First-principles data

## rhombohedral Ga1 Mg2 O6 Pt1 in R3
DFT-PBEsol results
B_0: 184 GPa

## NbV2C2 in R-3m
DFT-HSE06 results
B_0: 265 GPa

## cubic Hf1 O3 Ra1 in Pm-3m
DFT (LDA) results
B_0: 184 GPa

## monoclinic Ag1 Au1 Ca2 O4 in C2/m
DFT-HSE06 results
B_0: 101 GPa

## orthorhombic Pt1 Rh1 V1 W1 in Pmmm
DFT-PBEsol results
B_0: 298 GPa

## hexagonal Al1 Pt1 Sr1 in P-62m
DFT-PBEsol results
B_0: 80 GPa

## cubic Cl1 Lu1 Se1 in F-43m
DFT-PBEsol results
B_0: 69 GPa

## orthorhombic Ge3 Pt4 Si1 Ti4 in Amm2
DFT-PBEsol results
B_0: 170 GPa

## monoclinic Ba1 Nb1 O6 Ta1 in Cm
MACE-MPA-0 (machine-learned potential) results
B_0: 81 GPa

## rhombohedral In1 Sc1 Se2 in R3m
SevenNet-l3i5 (machine-learned potential) results
B_0: 32 GPa

## monoclinic C2 Cl1 F1 La2 P4 in Pm
DFT-PBEsol results
B_0: 36 GPa

## rhombohedral Co4 V3 Zn1 in R-3m
MACE-MPA-0 (machine-learned potential) results
B_0: 174 GPa

## trigonal Al1 C1 Nb1 Zr1 in P-3m1
DFT-PBEsol results
B_0: 154 GPa

## rhombohedral Al1 In1 S5 Se1 Zn3 in R3
DFT-PBEsol results
B_0: 49 GPa

## cubic C1 Ga1 Li1 in F-43m
WC results
B_0: 129 GPa

## Ba2SrSc in P4mm
DFT-PBEsol results
B_0: 14 GPa

## trigonal In2 Pt2 Sn1 in P-3m1
PET-MAD-S 1.6 (machine-learned potential) results
B_0: 100 GPa

## hexagonal Ag5 Si1 in P-62m
SevenNet-l3i5 (machine-learned potential) results
B_0: 92 GPa

## tetragonal I1 K2 N3 in P4/mbm
SevenNet-l3i5 (machine-learned potential) results
B_0: 17 GPa

## pyrite-type GeN2 in Pa-3
DFT-PBEsol results
B_0: 258 GPa
expt.: bulk modulus 284 GPa

## tetragonal Mg2 Ni3 W1 in P4/mmm
DFT (LDA) results
B_0: 148 GPa

## monoclinic Cu1 Ga3 Y2 in Cm
PET-OMAD-S (machine-learned potential) results
B_0: 77 GPa

## Cd2HgS2Te in P3m1
DFT-HSE06 results
B_0: 50 GPa

## rhombohedral Al1 Bi1 Cd1 Se1 in R3m
DFT-r2SCAN results
B_0: 47 GPa

## hexagonal Al1 N2 Ti3 in P6_3/mmc
SevenNet-l3i5 (machine-learned potential) results
B_0: 194 GPa

## HfTiNi6 in Cmmm
SevenNet-0 (machine-learned potential) results
B_0: 191 GPa

## SrZrSO6 in P312
DFT-PBEsol results
B_0: 109 GPa

## Ti4GaSi in I422
MACE-MPA-0 (machine-learned potential) results
B_0: 143 GPa

## tetragonal Al1 Co4 In5 Ni2 in I4/mmm
PET-OMat-S (machine-learned potential) results
B_0: 124 GPa

## tetragonal Cu1 Mg1 Sc1 in I4mm
PET-OMat-S (machine-learned potential) results
B_0: 58 GPa

## tetragonal Au1 Ir1 Ti4 in P4/mmm
MACE-MPA-0 (machine-learned potential) results
B_0: 169 GPa

## rhombohedral F6 Mn1 Pb1 in R-3m
PET-OMat-S (machine-learned potential) results
B_0: 55 GPa